{"compound": "monoclinic Zr₅HfC₆", "space_group": "C2/m", "method": "GGA-PBEsol", "volume [Å³/atom]": 12.7}
{"compound": "pyrochlore SnPbO₃", "system": "P = 6 GPa", "method": "r²SCAN", "volume [Å³/atom]": 14.4, "experiment": "SnPbO3 (Fd-3m) at ambient pressure: volume = 15.39 Å³/atom (diffraction)"}